First-principles data

[DFT (r2SCAN)] Sc2PSb [#194], cell parameters taken from Sc2PBi: calculated band gap = 0.0 eV
[MACE-MPA-0 (machine-learned potential)] CaCu2In [R-3m]: formation energy per atom = -0.2 eV atom⁻¹
[PET-OMat-S (machine-learned potential)] AgPt4Ba [#216]: polycrystalline longitudinal elastic wave velocity v_l = 3.235 km/s, transverse wave speed c_T in a polycrystalline solid = 1.270 km/s, Debye temperature (elastic) = 158.3 K
[PET-OMat-S (machine-learned potential)] Ni17La2 [#166]: lowest optical-branch frequency at the BZ center (negative for an imaginary mode) = 74.56 1/cm
[hybrid DFT (HSE06)] Nb4NaK3O12 [#229], -3.6% (111) biaxial strain: calculated minimum direct band gap = 2.878 eV
[PBEsol+D3] Zn2SiO4-II: calculated band gap = 2.7 eV [measured: Zn2SiO4 (willemite, R-3): band gap = 5.4 eV]
[HSE06+D3] ZrTeFI [#1]: ρ = 5.953 g/cm^3, mean NN distance = 2.608 Å, cell length a = 7.866 Å, lattice parameter b = 7.888 Å, lattice constant c = 8.822 Å
[DFT (LDA)] SnIrMnZr [#216], cell parameters taken from TiMnIrSn: net spin moment = 0.0 μB per atom
[PBEsol+SOC] Au2U [#191] (remark: not the ground state): mean density of states in a window of roughly ±0.2 eV centred on E_F = 1.809 states/eV per atom, largest on-site spin moment = 1.910 Bohr magnetons, maximum magnitude of the site-projected orbital moment = 1.319 Bohr magnetons [measured: ordered moment = 1 μB (for U, 2 K, magnetometry and neutron diffraction)]
[MACE-MPA-0 (machine-learned potential)] Ga4InAlCu2La2 [#25]: cell volume per atom = 20 A^3/atom
[PET-OMat-S+D3(BJ) (machine-learned potential)] C8H18N2O4 [#12], at p = 6 GPa: cell volume per atom = 7 A^3/atom [measured: C8H18N2O4 (C2/m) at ambient pressure: volume = 8.38 Å³/atom (298 K, diffraction)]
[DFT (PBEsol)] NbNaSe2 [#187]: electron effective mass = 0.48 m_0
[DFT (r2SCAN)] GaCu3Te4 [#121], cell parameters taken from Ag3GaTe4: c33 = 37.99 GPa, c44 = 20.08 GPa, polycrystalline Poisson's ratio ν (Hill average) = 0.227, polycrystalline longitudinal elastic wave velocity v_l = 2.890 km/s, transverse wave speed c_T in a polycrystalline solid = 1.718 km/s, Debye temperature (elastic) = 180.7 K
[rVV10] C6H6In2F2O4 [#2]: cell volume per atom = 11 A^3/atom
[r2SCAN+D3(BJ)+SOC] La5Cd2Sn [I4/mcm]: formation energy per atom = -0.4 eV atom⁻¹
[r2SCAN+D3(BJ)] Lu2S3 [#166], -1% (0001) biaxial strain: hole effective mass (harmonic mean over directions) = 0.758 m_0, strain energy = 2.466 meV atom⁻¹, mean in-plane stress σ_∥ (positive = tensile) = -1.334 GPa
[MACE-MPA-0 (machine-learned potential)] NbK2Cl2Br4 [#12]: formation energy per atom = -1.6 eV atom⁻¹
[DFT (PBEsol)] ZnSnCd2O4 [#44]: cell volume per atom = 16 A^3/atom
[DFT (r2SCAN)] Mo15Ti [#221]: shear modulus (VRH average) = 124.2 GPa, aggregate Young's modulus Y (VRH) = 322.1 GPa, c11 = 489.6 GPa, c12 = 151.8 GPa, c44 = 100.9 GPa, polycrystalline Poisson's ratio ν (Hill average) = 0.297
[DFT (r2SCAN)] EuHCl [#129]: cell volume per atom = 19 A^3/atom
[r2SCAN+rVV10] Ga2Mn2S5 [#194] (remark: not the ground state): cell volume per atom = 20 A^3/atom
[hybrid DFT (HSE06)] VKHFCl2 [#47]: net spin moment = 0.3 μB per atom
[DFT (r2SCAN)] AuPdSb2 [#164], at p = 2 GPa: cell length a = 4.258 Å, lattice constant c = 5.550 Å, ρ = 10.42 g/cm^3, mean NN distance = 2.760 Å
[PET-OMat-S (machine-learned potential)] Cd6S5Se [P31m]: formation energy per atom = -0.6 eV atom⁻¹